| Crystal | Symmetry | observed | Theory | Mean atomic volume [Å³ per atom] |
|---|---|---|---|---|
| HgKNiO₄Rb₃ | Amm2, orthorhombic | - | SevenNet-l3i5 (machine-learned potential) | 24.0 |
| NaO₃RbTi | C2/c, monoclinic | - | LDA+U | 14.3 |
| ordered Sn₁.₅Si₀.₅GeN₄ | Pm, monoclinic | - | PBEsol | 13.9 |
| Si₄TiW | F222, orthorhombic | - | PBEsol | 13.5 |
| ZnCd2F2Br4 | I4/mmm | - | PBEsol | 29.3 |
| As₂Ga₃N | P3m1, trigonal | - | PBEsol | 18.8 |
| Fe5Ni | Cmmm | - | EAM (force field) | 11.7 |
| O₈V₂W | P2, monoclinic | - | PET-OMat-S (machine-learned potential) | 13.3 |
| CTa₂ | P3̄1m, trigonal | CTa2 (P-3m1): volume = 13.77 Å³/atom (293 K, diffraction) | PET-MAD-S 1.6 (machine-learned potential) | 13.7 |
| ordered Ga₀.₇₅Al₀.₂₅N | Pm, monoclinic | - | MACE-MPA-0 (machine-learned potential) | 11.4 |
| CoIn₂Na₃O₆ | C2/m, monoclinic | - | LDA | 11.0 |
| MoP₂ | C2/m, monoclinic | - | PBEsol | 14.3 |
| ordered PdGe₀.₅Si₀.₅ | P2₁/m, monoclinic | - | PET-OMat-S (machine-learned potential) | 15.9 |
| ilmenite BiNaO₃ | - | volume = 14.31 Å³/atom (diffraction) | r2SCAN | 14.3 |
| RuCoSi2 | P4/mmm | - | SevenNet-0 (machine-learned potential) | 11.8 |
| Pb2ZrNbO6 | P4/m | - | PBE | 14.2 |